DFT results

According to evGW@r2SCAN, GeSn3O8 (space group Pmmm) (on the lattice of HfSn3O8) has a computed energy gap of 2.23 eV.
According to HSE06, AgLiMoO4 (space group I-4) has a computed energy gap of 4.43 eV.
At the LDA+SOC level, CsFr2H3 (space group I4/mmm) (at the lattice parameters of Fr2RbH3) shows a computed energy gap of 1.33 eV.
According to WC, Br6K2LaRb (space group R3) ((0001)-plane biaxial strain: +0.5%) has a computed energy gap of 4.15 eV.
At the HSE06 level, CaGeO5Zr (space group C2/c) ((001)-plane biaxial strain: +1.6%) shows a computed energy gap of 5.55 eV.
According to HSE06, K2NaSb (space group F-43m) has a computed energy gap of 1.27 eV.
According to PBEsol, cubic Br6Cs2Hf has a computed energy gap of 3.16 eV.
At the PBEsol+D3(BJ) level, MgSe (space group R3m) (+3% strain along the [1-100] axis, no transverse cell relaxation) shows a computed energy gap of 2.48 eV. When unstrained MgSe (zinc blende, F-43m) is measured, the band gap is 4.05 eV (300 K).
At the LDA level, HgTe5Zn4 (space group R3m) (at p = 0.5 GPa) shows a computed energy gap of 0.49 eV.
According to HSE12, Cu2InMg3 (space group P4/mmm) ((001)-plane biaxial strain: +1.5%) has a computed energy gap of 0.00 eV.
At the rev-vdW-DF2 level, hexagonal GaN shows a computed energy gap of 1.80 eV. Experimentally, it has a band gap of 3.4 eV (2H).
At the PBEsol level, Cd2Gd2Ge4NiPt (space group C222) shows a computed energy gap of 0.00 eV.
According to HSE06, CN3V4 (space group P2/m) has a computed energy gap of 0.00 eV.
According to M05, B2CTe (space group I-42d) has a computed energy gap of 1.38 eV.
At the PBEsol level, Nb2Se6Sr (space group C2/m) shows a computed energy gap of 0.39 eV.
According to SOGGA, HfNi3 (space group Pm-3m) has a computed energy gap of 0.00 eV.
According to r2SCAN, In3LaSc2 (space group P4/mmm) has a computed energy gap of 0.00 eV.
At the r2SCAN+D3(BJ) level, InO3Sc (space group Pnma) shows a computed energy gap of 3.64 eV.
According to HSE06, Ca2Ge2HfO10Zr (space group P-1) (remark: doubtful: the cells may differ in a second way, such as a distortion that only some of them made, so their differences needn't come from the stated change) has a computed energy gap of 5.70 eV.
According to r2SCAN, Ca2Cl5Rb (space group Immm) (at p = 1.5 GPa) has a computed energy gap of 5.24 eV.
At the HSE06 level, LaO4V (space group I4_1/a) (at p = 1.5 GPa) shows a computed energy gap of 4.70 eV. In the lab, LaO4V (monoclinic monazite, P21/c) at ambient pressure shows a band gap of 3.5 eV (powder).
According to r2SCAN+D3(BJ), HfTi2Te6 (space group P-31m) (-1% biaxial strain in the (0001) plane) has a computed energy gap of 0.00 eV.
According to HSE06, As2BiCsZn4 (space group P4/mmm) (at p = 1 GPa) (remark: doubtful) has a computed energy gap of 0.21 eV.
According to HSE06, Mo3N2W (space group Pmm2) (+2% strain along the [001] axis, no transverse cell relaxation) has a computed energy gap of 0.00 eV.